Computed values

Formula & Space group & Case & Method & Remark & Result & measured \\
\hline
TaN & P-62m & interstitial Cl, another low site, Cl takes a site of N and pushes that atom out, Cl next to 5 Ta and 6 N, host N displaced off the lattice sites, 0.16 Å from the nearest ideal N site & r²SCAN & - & vibrational energy ħω of Cl in the fixed host (lowest of three modes) 48 meV; vibrational energy ħω of Cl in the fixed host (middle of three modes) 52 meV; vibrational energy ħω of Cl in the fixed host (highest of three modes) 60 meV & - \\
CHCHCCCHO* dissociation into CCCHO* and C$_2$H$_2$* on Mo(321) & - & - & harmonic transition-state theory on RPBE//rev-vdW-DF2 & - & log10 of the forward rate constant in s⁻¹ (200 °C) 8.0; log10 of the forward rate constant in s⁻¹ (300 °C) 8.9; log10 of the forward rate constant in s⁻¹ (400 °C) 9.5; log10 of the backward rate constant in s⁻¹ (300 °C, per site at unit coverages) 1.3 & - \\
OH-terminated amorphous TiO$_2$ (4.1 OH nm⁻²) & - & reaction C3H9Si* + H2 → C3H10Si + H* at a full inhibitor layer of (dimethylamino)trimethylsilane (bound by SiMe3(NMe2) + H* → SiC3H9* + C2H7N; 3.4 per nm²), surface cell area 1.46 nm², p = 10 Pa & transition-state theory on rev-vdW-DF2//r2SCAN+rVV10 & r2SCAN+rVV10 missed its lab check on layers' densities and losses; one patch of a glass that a learned potential made; with estimated vibrations & log10 of the rate constant of the reaction from the adsorbed state in s⁻¹ (250 °C) -10.0 & - \\
Rh adatom on freestanding N-doped divacancy graphene with 4 N atoms substituted at the vacancy edge & - & at the relaxed adatom position & r2SCAN+rVV10 & this method missed its lab check & distance from the sheet's mid-plane 0.00 Å & - \\
Bi-doped monoclinic ZrO$_2$ (P21/c) with Bi on 6.25% of cation sites and charge-compensating vacancies on 1.56% of O sites & - & σ = 0, single SQS configuration, Zr$_{30}$Bi$_2$O$_{63}$ & r2SCAN+rVV10 & - & mean Born effective charge of Bi 4.58 e; mean Born effective charge of Zr 5.31 e; mean Born effective charge of O -2.68 e & - \\
gas-phase dissociation RhCp(CO)(NCMe) → RhCp(NCMe) + CO & - & NCMe: acetonitrile & r2SCAN-D4//ωB97X-D3(BJ) & not checked against measurements & bond dissociation energy at 0 K 2.46 eV & - \\
heavily antimony-doped 3C-SiC (F-43m, doping concentration 3.0×10²¹ cm⁻³, 6.25% Si-site substitution) & - & periodic charge-neutral doping, pristine r2SCAN lattice constants, SOC not included & HSE06 on r2SCAN geometries & not checked against measurements & band velocity relative to the undoped band's (corrected for the array's band folding, at the Fermi surface) 1.01; spectral weight kept by the unfolded band (at the Fermi surface) 99 %; share of the band on Sb (at the Fermi surface) 14 %; share of the band on the replaced atom before doping (at the Fermi surface) 4.7 % & - \\
cation–anion co-doped tetragonal HfO$_2$ (P42/nmc) with Al on 6.25% of cation sites and F on 3.12% of anion sites & - & σ = 0, single SQS configuration, Hf$_{30}$Al$_2$O$_{62}$F$_2$ & HSE06 & not checked against measurements; the tetragonal cell is distorted, and is tetragonal only on average & calculated band gap (counting any defect levels) 6.11 eV & - \\
SiGe:P (F-43m, [P] = 1.5×10²¹ cm⁻³, 6.25% of the Si sublattice) & - & neutral dopants arranged periodically in an ordered alloy, fixed undoped r2SCAN cell, without spin-orbit interaction & r²SCAN & the same calculation in HSE06 missed its lab check; the sampled k-points may miss some valleys & optical effective mass (undoped host with as many electrons in jellium) 0.392 m_e; unscreened plasma energy (undoped host with as many electrons in jellium) 2.27 eV & - \\
β-Ga2O3 (C2/m) with H on 1.11% of the O sites (6.3×10²⁰ cm⁻³) & - & periodic array of neutral dopants, site beside 3 Ga (1 of them tetrahedral), at the undoped r2SCAN lattice, site symmetry m & r²SCAN & not checked against measurements; another form is close in energy, and other methods may prefer it & change from spin-orbit coupling in the Fermi level's depth in the band (undoped host with as many electrons in rigid bands) 0.000 eV & - \\
hcp Ru(0001) – CrB-type HfAl(001) heterointerface & - & lowest layer listed first, 8 and 3 surface cells matched, strain within 2%, close-packed rows parallel & PBEsol & the same calculation in r2SCAN missed its lab check; an idealized interface & work of adhesion (between the lower Ru and the upper HfAl) 4.43 J/m² & - \\
hydroxylated α-Al2O3(0001), with 15.3 bridging OH per nm² & - & band of the bend of OH bonded to two Al (mixed with the Al-O stretch of OH bonded to two Al; the 4th highest in wavenumber of 4 such; one mode per cell) at the reacting site after the step O-H* + O-MoF5* → (O)2MoF4* + HF (earlier: MoF6 binds at O-H and loses F as HF), 1.4 nm² cell & r2SCAN+rVV10 & such values missed their lab check in r2SCAN+rVV10; the product may have lower forms; less sure, as it couples to atoms that were held & harmonic wavenumber 719 cm-1 & - \\
hexagonal lutetium platinum phosphide LuPtP & P$\bar{6}$m2 & r2SCAN-relaxed structure & HSE06 & the lattice has imaginary phonons at 295 K in one or more functionals & mean Fermi velocity 8.02 ×10⁵ m/s & - \\
CaPt5 & P6/mmm & - & RPBE & - & lattice constant a 5.4317 Å; lattice constant c 4.4513 Å & a = 5.322, c = 4.368 Å \\
F on P's site in free-standing monolayer phosphorene & - & - & rev-vdW-DF2 & not checked against measurements & formation energy when neutral (from F2 gas and black P) -1.73 eV; formation energy when neutral (with P from the monolayer itself and the rest from the elements) -1.62 eV & - \\
amorphous indium-gallium oxide (1:2 In:Ga) & - & In atom (neighbours O at 2.09, 2.10, 2.16, 2.16 and 2.19 Å; nearest metal Ga at 3.33 Å; 4.75 Å from the defect) at an O vacancy (charge +1; the missing O was bonded to 1 In and 2 Ga; nearest metals Ga at 1.8 Å, Ga at 1.9 Å, In at 2.0 Å, Ga at 3.0 Å and Ga at 3.3 Å) & r²SCAN & a learned potential made the glass; this form is never the stable one in HSE06 & net s spin on the atom (in its PAW sphere) 0.003 electrons; net p spin on the atom (in its PAW sphere) 0.001 electrons; net d spin on the atom (in its PAW sphere) 0.000 electrons & - \\